| formula | space group | system | functional | remark | result | lab value |
|---|---|---|---|---|---|---|
| tetragonal La2SnSe | I4_1/amd | - | r²SCAN+rVV10 | - | calculated band gap 0.00 eV | - |
| Cu2Ga2Te3Se | C2 | - | r²SCAN+rVV10 | - | volume per atom 25.5 Å³/atom | - |
| hexagonal NaNbSe2 | P6_3/mmc | - | HSE06 with spin-orbit coupling | - | calculated band gap 0.99 eV | - |
| ZrTiSb | I4/mmm | (112) surface | DFT-r2SCAN | - | E_vac − EF 3.95 eV | - |
| antifluorite Li2Se | Fm-3m | - | DFT-HSE06 | - | calculated band gap 3.81 eV | - |
| triclinic RhB12S11O54 | P1 | - | r²SCAN+rVV10 | - | calculated band gap 1.08 eV | - |
| tetragonal NFO | P4_122 | - | r²SCAN+U+rVV10 | - | formation energy from the elements -1.60 eV per atom | NiFe2O4 (Fd-3m): formation enthalpy -1081.1 kJ/mol |
| orthorhombic Ag7ZnCr8Hf8S32 | Fmm2 | (110) slab | DFT-r2SCAN | - | surface formation energy 0.60 J/m^2 | - |
| NiMnSc2O6 | P21/c | neutral O vacancy, O-rich | r²SCAN+U | - | formation enthalpy 4.13 eV | - |
| monoclinic Cd2Ge2AsP3 | C2 | gap: HSE06, wavelength: 589, thickness: 500 | r²SCAN with independent particles and HSE06's gap | - | polarization-dependent absorption edge shift 0.25 eV; α(589 nm) 5.02 per μm; photovoltaic efficiency limit for an absorber thickness of 500 nm 27.7 %; electronic contribution to the relative permittivity at the independent-particle level 10.67 | - |
| triclinic Pr3Re2O9 | P-1 | - | DFT-r2SCAN | - | bulk modulus 151 GPa | - |
| Na15Pb4 | I-43d | (211) surface | DFT-r2SCAN | - | surface formation energy 0.36 J/m^2 | - |
| orthorhombic vanadium(V) oxide | Pnma | chromium substitutional on vanadium (Cr_V) | the study of a defect in HSE06 (with r²SCAN+rVV10's lattice and size correction) | - | donor level below the CBM (HSE06) 2.44 eV; HSE06 defect acceptor level above the VBM 3.03 eV; HSE06 ionization energy of the deepest defect level, measured from the nearer band edge 1.25 eV | - |
| HgZn4S5 | R3m | - | r²SCAN+rVV10 | - | bulk modulus 76 GPa | - |
| orthorhombic Tb3NS3 | Pnma | - | r²SCAN+rVV10 | - | interband spacing to the next-higher band at the electron band edge 0.54 eV; closest approach in energy of the top valence band to the next lower band around the VBM 0.00 eV; effective hole mass mh* along the direction of smallest mass 0.75 m₀; maximum eigenvalue of the hole effective-mass tensor 2.16 m₀; absolute VBM offset between spin channels 0.00 eV; splitting between the top two valence bands at the VBM 0.07 eV | - |
| Ga2GeSe | I-42d | - | r²SCAN+rVV10 | - | formation energy from the elements -0.34 eV per atom | - |
| orthorhombic ZnZr6N4 | Cmcm | - | DFT-r2SCAN | - | volume per atom 14.3 Å³/atom | - |
| orthorhombic Li5FePd6 | Immm | - | DFT-r2SCAN | the magnetic order is undecided | total magnetic moment per atom 0.34 Bohr magnetons per atom | - |
| monoclinic Ag2HgGeTeS3 | Cm | - | DFT-r2SCAN | - | density ρ 5.92 g/cm³; E_hull (compound itself excluded from the hull) 37 meV/atom; cohesive energy Ec 2.87 eV per atom | - |
| triclinic Sr16Cu7CrO28 | P1 | - | r²SCAN+U | - | volume per atom 14.0 Å³/atom | - |
| orthorhombic CdZn2Se3 | Imm2 | - | r²SCAN+rVV10 | - | density ρ 5.48 g/cm³; E_hull (compound itself excluded from the hull) 7 meV/atom; cohesive energy Ec 2.92 eV per atom | - |
| tetragonal Sr2InTaO6 | I4/m | - | DFT-HSE06 | - | calculated band gap 5.92 eV | Sr2InTaO6 (P21/c): band gap 3.84 eV (powder, diffuse reflectance) |
| monoclinic Ba4Ag2O | P2_1/m | - | DFT-r2SCAN | - | density ρ 4.66 g/cm³; E_hull (compound itself excluded from the hull) 44 meV/atom; cohesive energy Ec 3.29 eV per atom; density of states at the Fermi level 0.50 per eV per atom | - |
| monoclinic Ag2PdF5 | C2/c | - | DFT-r2SCAN | - | maximum local magnetic moment 0.52 μB; μ_0M_s 0.00 T; energy gain of the FM state over the most stable alternative spin configuration -89 meV per magnetic atom | - |
| ReIr | P-6m2 | - | DFT-r2SCAN | - | density ρ 21.92 g/cm³; E_hull (compound itself excluded from the hull) 107 meV/atom; cohesive energy Ec 7.54 eV per atom; density of states at the Fermi level 0.64 per eV per atom | - |
| PrTiGe | P4/nmm | - | DFT-r2SCAN | 4f moments left out | maximum local magnetic moment 0.86 μB; μ_0M_s 0.00 T; absolute value of the spin polarization at EF 0.00 % | - |
| orthorhombic RhGeTe | Pbca | - | r²SCAN+rVV10 | - | γ (most stable face and termination) 0.86 J/m^2 | - |
| orthorhombic Y4AsTe3 | Cmmm | - | r²SCAN+rVV10 | - | volume per atom 27.9 Å³/atom | - |
| Hf2Zr3N4 | P-3m1 | neutral N vacancy, N-rich | DFT-r2SCAN | - | formation enthalpy 3.47 eV | - |
| half-Heusler LiInGe | - | (331) slab | r²SCAN+rVV10 | - | surface formation energy 0.84 J/m^2 | - |
| monoclinic Ni2Ru | C2/m | - | DFT-r2SCAN | - | bulk modulus 245 GPa | - |
| hexagonal Ti5Si3C | P6_3/mcm | (11-20) slab | DFT-PBEsol | - | E_vac − EF 4.63 eV | - |